AgRhPdZn (F-43m) | r2SCAN meta-GGA | cell volume per atom: 14.8 Å³/atom
K4ZnSb2 (R-3m, #166) | HSE06 hybrid DFT | cell volume per atom: 43.5 Å³/atom
SrAuAl3 (I4mm, #107) | PET-OMAD-S (machine-learned potential) | cell volume per atom: 21.0 Å³/atom
Ca2La4Mn2ON (I4/mmm, #139) | GGA-PBEsol | cell volume per atom: 23.8 Å³/atom
vanadium tetraphosphide (C2/c, #15) | r2SCAN meta-GGA | cell volume per atom: 15.7 Å³/atom
SrSnH6 (Fm-3m) | GGA-PBEsol | cell volume per atom: 18.6 Å³/atom
Ca3BBiO3 (P63/mmc, #194) | r²SCAN+D4 | cell volume per atom: 18.4 Å³/atom
MgGa (P-6m2, #187) | SevenNet-l3i5 (machine-learned potential) | cell volume per atom: 19.9 Å³/atom; vs measured: MgGa (I41/a): volume = 19.16 Å³/atom (diffraction)
TlBiO4 (Cmmm) | r²SCAN+rVV10 (remark: doubtful: the cells may differ in a second way, such as a distortion that only some of them made, so their differences needn't come from the stated change) | cell volume per atom: 14.1 Å³/atom
PdNi2Al (P4/mmm, #123), -1% uniaxial strain along [001] | r2SCAN meta-GGA | cell volume per atom: 12.2 Å³/atom
BaIn2Te4 (I422, #97) | r2SCAN meta-GGA | cell volume per atom: 38.6 Å³/atom
potassium nitrite (Cm, #8) | r2SCAN meta-GGA | cell volume per atom: 18.3 Å³/atom; vs measured: volume = 18.41 Å³/atom (diffraction)
BaScB2O6 (R-3, #148) | OFR2 | cell volume per atom: 12.9 Å³/atom
B2 YIn (Pm-3m) | BLYP | cell volume per atom: 28.0 Å³/atom; vs measured: volume = 27.65 Å³/atom (diffraction)
ordered In0.2Sc0.2Al0.6N (R3m, #160) | GGA-PBEsol | cell volume per atom: 12.2 Å³/atom
LaGaSe2 (P21, #4), at 1 GPa | optB88-vdW | cell volume per atom: 25.5 Å³/atom
lithium thiogallate (I-42d, #122) | rev-vdW-DF2 | cell volume per atom: 20.2 Å³/atom; vs measured: LiGaS2 (Pna21): volume = 20.01 Å³/atom (diffraction)
YHfIn2 (P4/mmm) | r2SCAN meta-GGA | cell volume per atom: 23.9 Å³/atom
Al2BAs3 (Imm2, #44) | PET-OMat-S+D3(BJ) (machine-learned potential) | cell volume per atom: 19.5 Å³/atom
Cu5Si (R32) | SOGGA | cell volume per atom: 11.3 Å³/atom
zirconium digermanide (Fddd, #70) | OFR2 | cell volume per atom: 17.8 Å³/atom; vs measured: ZrGe2 (Cmcm): volume = 17.78 Å³/atom (diffraction)
ordered In0.25Ga0.25Al0.5N (P-42m, #111), +2% biaxial strain in the (001) plane | r2SCAN meta-GGA | cell volume per atom: 12.0 Å³/atom
Nb6Cr (C2/m), +0.5% uniaxial strain along [100] | r²SCAN+rVV10 | cell volume per atom: 17.0 Å³/atom
GaAl5PAs5 (P3m1, #156), +2.4% biaxial strain in the (0001) plane | PET-OMAD-S (machine-learned potential) | cell volume per atom: 23.3 Å³/atom
TaNb6Ag (Pm-3, #200) | HSE06 hybrid DFT | cell volume per atom: 18.0 Å³/atom
CdLu3N (Pm-3m, #221) | r2SCAN meta-GGA | cell volume per atom: 20.4 Å³/atom
Sc2ZnGeO6 (R3) | HSE06 hybrid DFT | cell volume per atom: 10.8 Å³/atom
La2AuCu (Pm, #6) | HSE06 hybrid DFT | cell volume per atom: 27.0 Å³/atom
Cs2MoOF5 (I4mm, #107) | PBEsol0 | cell volume per atom: 20.8 Å³/atom
cesium silver antimony chloride double perovskite | GGA-PBEsol | cell volume per atom: 29.5 Å³/atom; vs measured: volume = 30.32 Å³/atom (213 K, diffraction)
TiW (Amm2, #38) | EAM (force field) | cell volume per atom: 16.8 Å³/atom
NaAgC2 (P4/mmm, #123) | MACE-MPA-0 (machine-learned potential) | cell volume per atom: 19.6 Å³/atom